Computed values

* platinum(II) sulfide (PtS) [P4₂/mmc]: LDA average volume per atom 17.9 Å³ per atom; vs measured: volume 18.36 Å³/atom (diffraction)
* Ba₂In₂Se₅ [Pbca]: LAK average volume per atom 33.0 Å³ per atom; vs measured: volume 30.57 Å³/atom (diffraction)
* B2 LuIr [Pm-3m]: PET-MAD (a learned potential that was trained on r2SCAN), at its own relaxed structure and not DFT's average volume per atom 18.5 Å³ per atom; vs measured: volume 18.46 Å³/atom (diffraction)
* CsCl-type NiGa: PET-OMat (a learned potential that was trained on PBE), at its own relaxed structure and not DFT's average volume per atom 12.3 Å³ per atom; vs measured: volume 12.02 Å³/atom (diffraction)
* Heusler Rh₂CuSn [Fm-3m]: SCAN average volume per atom 14.4 Å³ per atom; vs measured: volume 14.51 Å³/atom (diffraction)
* ThCr2Si2-type LaPd₂As₂: revTPSS average volume per atom 19.1 Å³ per atom
* forsterite (Mg2SiO4) [Pnma]: HSE06 average volume per atom 10.3 Å³ per atom; vs measured: volume 10.37 Å³/atom (295 K, diffraction)
* yttrium hexaboride (YB₆) [Pm-3m]: r2SCANh average volume per atom 9.7 Å³ per atom
* Tl₃AsS₄ fangite: PBE average volume per atom 30.3 Å³ per atom; vs measured: volume 27.39 Å³/atom (diffraction)
* alpha-zinc phosphide [P4₂/nmc]: RPBE average volume per atom 19.5 Å³ per atom; vs measured: volume 18.59 Å³/atom (diffraction)
* CsTi3Bi5 [P6/mmm]: PBEsol average volume per atom 29.9 Å³ per atom
* chalcopyrite silver gallium telluride: revTPSS average volume per atom 30.5 Å³ per atom; vs measured: volume 29.51 Å³/atom (diffraction)
* Tl-2212 (Tl-2212): r2SCAN0 average volume per atom 14.7 Å³ per atom; vs measured: volume 14.52 Å³/atom (diffraction)
* orthorhombic aluminum tungstate: revPBE+D3 (remark: D3 may have made this false) average volume per atom 15.5 Å³ per atom
* Cr₅B₃ [I4/mcm]: HSE06+D3 average volume per atom 9.0 Å³ per atom; vs measured: volume 9.18 Å³/atom (diffraction)
* spinel cadmium ferrite [Fd-3m]: BEEF-vdW average volume per atom 12.3 Å³ per atom
* rhombohedral BiI3 [R-3]: PBEsol average volume per atom 43.2 Å³ per atom; vs measured: volume 42.23 Å³/atom (diffraction)
* Tl2SeO4 [Pnma]: AM05 (remark: it relaxed far from the starting structure) average volume per atom 19.7 Å³ per atom; vs measured: volume 18.84 Å³/atom (291 K, diffraction)
* calcium fluoride (CaF₂) [Fm-3m]: PBE average volume per atom 13.9 Å³ per atom; vs measured: volume 13.58 Å³/atom (diffraction)
* fluorite cadmium fluoride: BLYP average volume per atom 14.1 Å³ per atom; vs measured: volume 13.03 Å³/atom (diffraction)
* C15 CaAl₂ [Fd-3m]: PBEsol, at 300 K with vibrations, on the crystal relaxed again in that average volume per atom 21.2 Å³ per atom; vs measured: volume 21.49 Å³/atom (diffraction)
* LiMgVO₄ [Cmcm]: BLYP average volume per atom 11.3 Å³ per atom; vs measured: volume 10.80 Å³/atom (293 K, diffraction)
* cesium bismuth telluride (CsBi₄Te₆) [C2/m]: r2SCANh average volume per atom 38.1 Å³ per atom; vs measured: volume 36.49 Å³/atom (293 K, diffraction)
* double perovskite lanthanum magnesium titanate: vdW-DF3-opt2 average volume per atom 12.2 Å³ per atom; vs measured: volume 12.10 Å³/atom (diffraction)
* stannite Cu2CdSnSe4 [I-42m]: OFR2 average volume per atom 24.0 Å³ per atom; vs measured: volume 24.26 Å³/atom (diffraction)
* alpha-Sm [R-3m]: vdW-DF2 average volume per atom 35.8 Å³ per atom; vs measured: volume 33.12 Å³/atom (diffraction)
* barium orthotitanate (Ba₂TiO₄) [P2₁/c]: PBE average volume per atom 18.2 Å³ per atom; vs measured: volume 17.61 Å³/atom (diffraction)
* spinel cadmium chromium selenide [Fd-3m]: r2SCAN0 average volume per atom 22.4 Å³ per atom; vs measured: volume 22.07 Å³/atom (diffraction)
* TmPO4 [I41/amd]: PBEsol, at 300 K with vibrations, on the crystal relaxed again in that average volume per atom 11.5 Å³ per atom; vs measured: volume 11.62 Å³/atom (diffraction)
* brownmillerite Sr₂Co₂O₅ [Ima2]: vdW-DF3-opt2 average volume per atom 12.8 Å³ per atom; vs measured: volume 13.36 Å³/atom (diffraction)
* L12 PdCu3 [Pm-3m]: PBE+D3 average volume per atom 12.2 Å³ per atom; vs measured: volume 12.56 Å³/atom (diffraction)
* Hf₂Au [I4/mmm]: PBEsol average volume per atom 19.8 Å³ per atom; vs measured: volume 20.19 Å³/atom (diffraction)